Calculated properties

## Pb2SnCl6 (space group No. 166)
vdW-DF3-opt1 results
volume per atom: 29.3 Å³ per atom

## PtCu (space group Pm-3m)
EAM (force field) results
volume per atom: 12.5 Å³ per atom

## MgSe (space group No. 160), +1% uniaxial strain along [1-100]
PET-MAD-S 1.6 (machine-learned potential) results
volume per atom: 26.5 Å³ per atom

## Ag2ZnSiS4 (space group No. 82), +1.6% uniaxial strain along [110]
r2SCAN+D3(BJ)-ATM results
volume per atom: 20.6 Å³ per atom

## SrO2 (space group Cmcm), -2% uniaxial strain along [100]
DFT-PBEsol results
volume per atom: 17.0 Å³ per atom
expt.: unstrained SrO2 (I4/mmm): volume = 13.76 Å³/atom (diffraction)

## MgHg3Te4 (space group No. 121)
PET-OMAD-S (machine-learned potential) results
volume per atom: 34.3 Å³ per atom

## ZrSi3Ge4 (space group No. 160)
DFT-HSE06 results
volume per atom: 23.1 Å³ per atom

## Ti2TaNbCu8 (space group C2/m), +1% biaxial strain in the (010) plane
DFT-r2SCAN results
volume per atom: 13.4 Å³ per atom

## L12 Ni3Ge (space group Pm-3m), -0.8% uniaxial strain along [111]
DFT-PBEsol results
volume per atom: 10.9 Å³ per atom

## Nb2PdNiZn2In2 (space group P-4m2)
vdW-DF-cx results
volume per atom: 16.2 Å³ per atom

## In2AlGaP2Sb2 (space group No. 6)
DFT-r2SCAN results
volume per atom: 27.2 Å³ per atom

## YAuCuSi2 (space group No. 119)
DFT-HSE06 results
volume per atom: 17.0 Å³ per atom

## Sc3Zn2Ga (space group No. 164), -0.8% biaxial strain in the (0001) plane
HSEsol+SOC results
volume per atom: 17.9 Å³ per atom

## Ir2NiCuAl4 (space group No. 65)
DFT-PBEsol results
volume per atom: 12.8 Å³ per atom

## YLiAu4 (space group No. 160)
DFT-r2SCAN results
volume per atom: 18.3 Å³ per atom

## LuInS2 (space group No. 194)
DFT-PBEsol results
volume per atom: 23.3 Å³ per atom

## La2Au (space group No. 225)
r2SCAN+SOC results
volume per atom: 33.1 Å³ per atom

## SnSi3 (space group No. 115), +1.5% uniaxial strain along [100]
GFN1-xTB (tight binding) results
volume per atom: 24.2 Å³ per atom

## Pb3S2Se (space group No. 15), -0.8% biaxial strain in the (001) plane
DFT-HSE06 results
volume per atom: 27.3 Å³ per atom

## CSi7 (space group P-4m2)
PET-OMAD-S (machine-learned potential) results
volume per atom: 17.2 Å³ per atom

## Ca5Mg (space group No. 187)
HSEsol+SOC results
volume per atom: 39.8 Å³ per atom

## Ta4V2C3 (space group P3m1)
DFT-r2SCAN results
volume per atom: 12.9 Å³ per atom

## InBiO4 (space group No. 13), +3% biaxial strain in the (001) plane
SOGGA11 results
volume per atom: 14.2 Å³ per atom

## Li2PtO2 (space group Immm)
r2SCAN+rVV10 results
volume per atom: 10.3 Å³ per atom